Computed values

Formula  Symmetry  System  lab value  Theory  Remark  Result
ZnMoSe₄  #13  -  -  AM05  -  average DOS within approximately ±0.4 eV of the Fermi level 0.509 states/eV per atom
Ta₅NbS₈  #6  3 GPa  -  DFT-r2SCAN  -  average DOS within approximately ±0.4 eV of the Fermi level 0.368 states/eV per atom
Nb₁₀Sn₇  #162  using the Nb₁₀Pb₇ cell parameters  -  DFT-PBEsol  -  average DOS within approximately ±0.4 eV of the Fermi level 0.653 states/eV per atom; shear modulus (VRH average) 47.97 GPa; VRH-averaged elastic modulus E 122.7 GPa; single-crystal elastic constant C11 185.1 GPa; single-crystal elastic constant C12 86.66 GPa; single-crystal elastic constant C13 61.53 GPa
Ag₅Te₂Se  #15  +2.4% biaxial strain parallel to (001)  -  DFT-PBEsol  doubtful: the average over energy may be far from the value at the Fermi level itself, and can even change the other way  average DOS within approximately ±0.4 eV of the Fermi level 0.366 states/eV per atom
YInRu₂O₇  #74  -  -  r2SCAN-L  not the ground state  average DOS within approximately ±0.4 eV of the Fermi level 0.516 states/eV per atom; spin polarization near the Fermi level -20.54 %; largest atomic spin magnetic moment 1.537 μB
palladous chloride (PdCl₂)  #205  -  -  DFT (LDA)  -  average DOS within approximately ±0.4 eV of the Fermi level 0.620 states/eV per atom
TaW3S5Se3  Cm  -1% biaxial strain in the (100) plane  -  vdW-DF-cx  -  average DOS within approximately ±0.4 eV of the Fermi level 0.272 states/eV per atom
MnPt3  P4/mmm  +2.4% biaxial strain in the (001) plane, other dimensions held  unstrained MnPt3 (Pm-3m): ordered moment = 3.6 μB (for Mn, 77 K, neutron diffraction with magnetization)  v2-sregTM  -  average DOS within approximately ±0.4 eV of the Fermi level 0.906 states/eV per atom; largest atomic spin magnetic moment 3.592 μB
Ba₄CuAgSi₆  #42  -  -  DFT-r2SCAN  -  average DOS within approximately ±0.4 eV of the Fermi level 0.294 states/eV per atom; shear modulus (VRH average) 41.31 GPa; VRH-averaged elastic modulus E 99.70 GPa; Poisson's ratio (Hill) 0.207; longitudinal sound speed in the polycrystalline material 4.859 km/s; polycrystalline shear wave velocity 2.954 km/s
Ta₄Ru₂NiAl₉  #99  -  -  DFT-PBEsol  -  average DOS within approximately ±0.4 eV of the Fermi level 0.680 states/eV per atom
Cd₄La₃LuPd₈  #166  -  -  PBEsol+SOC  -  average DOS within approximately ±0.4 eV of the Fermi level 0.488 states/eV per atom
Pb4Zn3Se7  R3m  -  -  DFT-PBEsol  -  average DOS within approximately ±0.4 eV of the Fermi level 0.095 states/eV per atom